First-principles data

LiH3Se2O6 (space group Pc, No. 7), r²SCAN-relaxed geometry / G₀W₀@HSE06 / calculated E_gap: 7.7 eV [measured: optical gap 4.9 eV (single crystal, 298 K, approximate value, optical absorption edge)]
ZnCaOS (space group P63mc, No. 186) / r2SCAN0 / calculated E_gap: 5.1 eV [measured: band gap 4.27 eV (powder, diffuse reflectance)]
rocksalt EuSe, cell and ions relaxed in r2SCAN+rVV10 / DFT-HSE06 / calculated E_gap: 0.6 eV [measured: band gap 1.8 eV (NaCl structure, 4f7 to 4f6(5d6s) gap)]
SrHI3O9 (space group P21/c), on the r2SCAN structure / mBJ / calculated E_gap: 4.3 eV
Cs2TlAgBr6 (space group Fm-3m) / r2SCANh / calculated E_gap: 0.0 eV [measured: band gap 0.95 eV]
defect chalcopyrite In2CdTe4 / BLYP / calculated E_gap: 0.7 eV [measured: band gap 1.2 eV (295 K, photocurrent spectroscopy)]
HgBa2S5 (space group Pnma, No. 62), cell and ions relaxed in r2SCAN+rVV10 / HSE06 with spin-orbit coupling / calculated E_gap: 2.7 eV
Na2B8O13 (space group P21/c, No. 14) / r2SCANh / calculated E_gap: 7.1 eV
ZnTe (space group F-43m, No. 216), cell and ions relaxed in r2SCAN+rVV10 / r2SCAN0 / calculated E_gap: 3.3 eV [measured: band gap 2.25 eV (zinc blende)]
monoclinic Ti2La2O7 / PBE0 / calculated E_gap: 5.3 eV [measured: optical gap 4.0 eV]
Rb3Ta2AsS11 (space group Cc), on the r2SCAN+rVV10 structure / HISS / calculated E_gap: 3.2 eV [measured: optical gap 2.21 eV (powder, electronic absorption spectroscopy)]
Hg3AsS4Cl (space group P63mc, No. 186), r²SCAN-relaxed geometry / r2SCANh / calculated E_gap: 2.3 eV [measured: optical gap 2.41 eV (taken as an indirect gap, at room temperature, from a Tauc plot of absorption, on a single crystal)]
enargite-type Cu3PS4 / DFT-HSE06 / calculated E_gap: 2.5 eV
β-GeTe / HSE06+D3 / calculated E_gap: 0.2 eV [measured: GeTe (R3m): optical gap 0.8 eV (crystalline, approximate absorption edge, probably Burstein-shifted above the true gap)]
SrIn2O4 (space group Pnma), on the r2SCAN structure / G₀W₀@r2SCAN, plus r2SCAN's shift by spin-orbit coupling / calculated E_gap: 3.9 eV [measured: band gap 3.6 eV (tunnel structure)]
SnP2S6 (space group R3, No. 146), cell and ions relaxed in r2SCAN+rVV10 / G₀W₀@r2SCAN / calculated E_gap: 2.5 eV [measured: band gap 2.3 eV (layered rhombohedral R3, single crystal, UV-Vis-NIR transmission)]
Pb2NbO8Se2Cl (space group P21, No. 4), r²SCAN-relaxed geometry / DFT-HSE06 / calculated E_gap: 3.6 eV [measured: Pb2NbO8Se2Cl (monoclinic): band gap 3.67 eV]
In2Te3 (space group Imm2) / r2SCAN0 / calculated E_gap: 1.9 eV [measured: In2Te3 (F-43m): band gap 1.0 eV (298 K)]
hübnerite (WMnO4) / DFT-HSE06 / calculated E_gap: 3.5 eV
Cu2CsI3 (space group Cmcm, No. 63), cell and ions relaxed in r2SCAN+rVV10 / r2SCANh / calculated E_gap: 3.1 eV
BaCu2GeS4 (space group P3121), on the r2SCAN structure / r2SCAN0 / calculated E_gap: 3.3 eV [measured: band gap 2.49 eV (UV-vis diffuse reflectance)]
Tl3PS4 (space group Pnma, No. 62) / r2SCAN0 / calculated E_gap: 3.8 eV [measured: band gap 2.0 eV (from S K emission and absorption edges, error 0.2 eV, X-ray emission and absorption)]
SrBi2Nb2O9 (space group Cmc21) / BEEF-vdW / calculated E_gap: 2.8 eV [measured: band gap 3.43 eV (orthorhombic)]
Lu2O3 (space group Ia-3) / DFT-r2SCAN / calculated E_gap: 4.1 eV [measured: band gap 5.8 eV (cubic)]